DFT results

orthorhombic Pb2TiSnO6 [Pmm2] / hybrid DFT (HSE06) / calculated energy band gap 3.08 eV
anatase-type SnO2 [I4_1/amd], uniaxial ε_[110] = -3%, ε⊥ = 0 / HSE06@PBE / calculated energy band gap 3.54 eV [experiment: unstrained SnO2 (phase not stated): band gap = 3.6 eV (macroscopic bulk)]
cubic ZrNbF6 [Fm-3m], +3% biaxial strain in (001), no Poisson relaxation / DFT (PBE) / calculated energy band gap 0.00 eV
monoclinic Bi3AsSeTe5 [Cm], constrained to the Bi3SbSeTe5 lattice / HSE06@PBE / calculated energy band gap 0.91 eV
GeSb2Se2Te2, two-dimensional crystal / GLLB-SC / calculated energy band gap 0.88 eV
rhombohedral AuSbTe2 [R3m] / PBE+D3 / calculated energy band gap 0.00 eV
w-BN [P63mc], +3% uniaxial strain along [0001], other dimensions held / PBE0+D4 / calculated energy band gap 7.28 eV [experiment: unstrained BN (phase not stated): band gap = 6.4 eV (300 K, indirect)]
Sn5S4Se [I4/mmm] / hybrid DFT (HSE06) (remark: doubtful: the step to a band edge, which was taken from another method's bands, may not hold here) / calculated energy band gap 0.00 eV [experiment: SnS0.8Se0.2 (alloy, orthorhombic, Pnma): smallest direct gap = 1.2 eV (film, UV-Vis transmission)]
zincblende BP / PBE0@PBE / calculated energy band gap 2.59 eV [experiment: band gap = 2.0 eV (zinc blende)]
cubic Na3SbS4, uniaxial [111] strain of +1% / GLLB-SC / calculated energy band gap 3.53 eV
monoclinic ZrSi3O8 [C2/m] / RPBE / calculated energy band gap 3.11 eV
WSeTe [P63mc], +1.5% biaxial strain in the (0001) plane, other dimensions held / HSE06@PBE / calculated energy band gap 1.05 eV
tetragonal ordered Ba0.5Sr0.5Bi3 [P4/mmm] / WC / calculated energy band gap 0.00 eV
LiICl2 [R-3m] / r2SCAN+D3(BJ) / calculated energy band gap 1.85 eV
tetragonal Ti2Ru3Al3 [P-4m2], -0.8% equibiaxial strain in (100) / DFT (r2SCAN) / calculated energy band gap 0.00 eV
HT-LiCoO2 / DFT (PBE) / calculated energy band gap 1.02 eV